At the PET-OMAD-S (machine-learned potential) level, BaCu₂PBr (I4mm) ((001) in-plane biaxial strain of +1%) shows an average volume per atom of 22.8 Å3/atom.
According to SevenNet-0 (machine-learned potential), MgZn₂O₃ (Cmc2₁) (-3% uniaxial strain parallel to [010]) has an average volume per atom of 12.2 Å3/atom.
Experiment gives unstrained GaNbO4 (C2) a volume of 12.59 Å³/atom (diffraction). According to PET-OMat-S (machine-learned potential), GaNbO4 (C2/m) (-0.75% biaxial strain in the (010) plane) has an average volume per atom of 12.9 Å3/atom.
According to PBE, ε-FeSi has an average volume per atom of 11.0 Å3/atom.
According to PET-MAD-S 1.6 (machine-learned potential), BeCd₂HgTe₄ (Pm) has an average volume per atom of 31.6 Å3/atom.
According to PET-OMat-S (machine-learned potential), LiNiAsO4 (I-4) has an average volume per atom of 13.3 Å3/atom.
According to r²SCAN+rVV10, 1T-HfSe₂ (P-3m1) has an average volume per atom of 25.2 Å3/atom.
According to PBEsol, ScYGa₂O₆ (R32) (at 4.5 GPa) has an average volume per atom of 10.4 Å3/atom.
In the lab, BaSe3 (P-421m) shows a volume of 28.15 Å³/atom (diffraction). According to WC, BaSe3 (P-421m) has an average volume per atom of 27.1 Å3/atom.
Experiment gives ScAlCO (R-3m) at ambient pressure a volume of 11.55 Å³/atom (293 K, diffraction). At the PET-MAD-S 1.6 (machine-learned potential) level, ScAlCO (R3m) (at 20 GPa) shows an average volume per atom of 11.8 Å3/atom.
According to PET-OMat-S (machine-learned potential), TiSiN2O (P21) (+3% biaxial strain in the (001) plane) has an average volume per atom of 14.6 Å3/atom.
According to SevenNet-0 (machine-learned potential), La₂ScAlO₆ (P4/mmm) has an average volume per atom of 12.3 Å3/atom.
At the PBEsol level, VHfCN (R3m) ((0001) in-plane biaxial strain of -0.5%) shows an average volume per atom of 10.1 Å3/atom.
At the RPBE level, cubic GaSb shows an average volume per atom of 31.1 Å3/atom.
Experiment gives unstrained ZnCO3 (R-3c) a volume of 9.39 Å³/atom (diffraction). According to PBEsol, smithsonite (ZnCO₃) (+1% uniaxial strain parallel to [1-100]) has an average volume per atom of 9.3 Å3/atom.
According to PBEsol, Cd₂SiMoO₇ (Cm) (-1% uniaxial strain parallel to [010]) has an average volume per atom of 13.7 Å3/atom.
According to Stillinger-Weber (force field), Hg₃SeTe₂ (P3m1) (-1.2% uniaxial strain parallel to [0001]) has an average volume per atom of 31.6 Å3/atom.
At the LDA level, ordered Mg₀.₅Cd₀.₅Te (P3m1) (+3% uniaxial strain parallel to [11-20]) shows an average volume per atom of 33.1 Å3/atom.
At the GFN1-xTB (tight binding) level, ordered MoS₁.₅Se₀.₅ (P3m1) (+0.5% uniaxial strain parallel to [1-100]) (remark: doubtful: it relaxed to a cell whose proportions differ from the given one's by over 8%) shows an average volume per atom of 18.5 Å3/atom.
According to PBEsol, ZrNi₄Zn (F-43m) ((110) in-plane biaxial strain of +1.6%) has an average volume per atom of 12.7 Å3/atom.
According to PET-OMat-S (machine-learned potential), Sc2GaAlN4 (R3m) (at 3 GPa) has an average volume per atom of 10.2 Å3/atom.
According to r2SCAN, MgHgIn₄S₈ (F-43m) ((110) in-plane biaxial strain of +1.5%) has an average volume per atom of 23.4 Å3/atom.
In experiments on Zr3Al (Pm-3m), the volume is 21.18 Å³/atom (diffraction). At the PBE level, L12 Zr₃Al shows an average volume per atom of 21.0 Å3/atom.
At the r2SCAN level, ordered MgS₀.₅Se₀.₅ (P3m1) shows an average volume per atom of 24.3 Å3/atom.